Calculated properties

Crystal, Symmetry, Case, lab value, Method, Computed band gap [eV]
Si5Ge3, P-43m, -, -, PBE0@PBE, 1.66
Bi2Ni2TiMg, "R3m, no. 160", -2% (0001) biaxial strain, -, PBEsol, 0.00
low-temperature lithium orthoarsenate, -, -, -, PBEsol, 4.40
ordered Cd0.75Zn0.25S0.75Se0.25, "Pm, no. 6", -, -, PBE0, 2.95
rock salt lithium fluoride, -, -, band gap 14.2 eV, PBE, 8.58
GeHfO4, Cmmm, -, -, PBEsol, 1.50
NbVS4, "Cmmm, no. 65", 2 GPa, -, PBEsol, 0.00
SiGeO4, P21/c, "+2.25% biaxial strain in the (001) plane, other dimensions held", -, HSE06@PBE, 4.52
FePt3, "Pm-3m, no. 221", lattice parameters set to Ni3Fe values, -, RPBE, 0.00
ordered Ga0.5Al0.5Bi, "P3m1, no. 156", -4.5% [0001] uniaxial strain, -, r²SCAN+D3(BJ), 0.00
W2Nb, "P-3m1, no. 164", -, -, rev-vdW-DF2, 0.00
PdMgF4, "Cmmm, no. 65", -, -, LDA, 0.00
InTi, "P4/mmm, no. 123", lattice parameters set to TiAl values, -, PBE, 0.00
Li2GeTeO6, "R3, no. 146", -, "band gap 4.65 eV (powder, diffuse reflectance)", HSEsol, 3.08
Nb2S5, "Pmmn, no. 59", -, -, LDA, 0.39
BiCdSrF, "P4/nmm, no. 129", -, -, HSE06@PBE, 1.10
cotunnite HfO2, Pnma, -2.25% biaxial strain in the (100) plane, unstrained HfO2 (phase not stated): band gap 6.0 eV, r²SCAN+rVV10, 3.63
ordered Ga0.8Al0.2P0.4As0.6, "R3m, no. 160", -, -, HSE06, 1.85
rutile germanium(IV) oxide, -, -, band gap 4.6 eV (rutile), GW (G0W0@PBE), 3.63
Al2SbBr, "Cm, no. 8", -, -, r²SCAN+D3(BJ)-ATM, 0.39
cubic tripotassium bismuthide, "Fm-3m, no. 225", +2% [110] uniaxial strain, -, PBE0, 1.34
Cd3ZnSe4, Pm, -, -, HSE06@PBE, 1.57
CaZrPd4Bi2, R-3m, at 2 GPa, -, PBEsol, 0.00
MnAs, Pnma, -0.5% biaxial strain in the (001) plane, "unstrained MnAs (P63/mmc): band gap 0 eV (a metal, no gap)", PBEsol, 0.00
2H-gallium monophosphide, -, +1.5% (0001) biaxial strain, "GaP (P63mc): band gap 2.19 eV (nanostructure, film, 10 K, photoluminescence excitation)", PBEsol, 0.96
Al6N3P2As, "P3m1, no. 156", -, -, r²SCAN, 0.00
ordered Cd0.5Zn0.5Se0.5Te0.5, "Pm, no. 6", +2% biaxial (001) strain at constant perpendicular cell length, -, HSE06@PBE, 1.23
BiPN2F2, -, isolated sheet, -, HSE06+D3(BJ), 3.71
Al2NP, "Pmc2_1, no. 26", -, -, PBEsol0, 2.01
Li4RbCsCl6, "C2/m, no. 12", -1% (001) biaxial strain, -, HSE06@PBE, 6.47
MgGeN2 (magnesium germanium nitride), "P3m1, no. 156", -, "MgGeN2 (Pna21): band gap 4.28 eV (film, optical transmittance)", PBE0, 2.15
GeSi3C3Sn, "P3m1, no. 156", 6 GPa, -, r²SCAN+rVV10, 0.00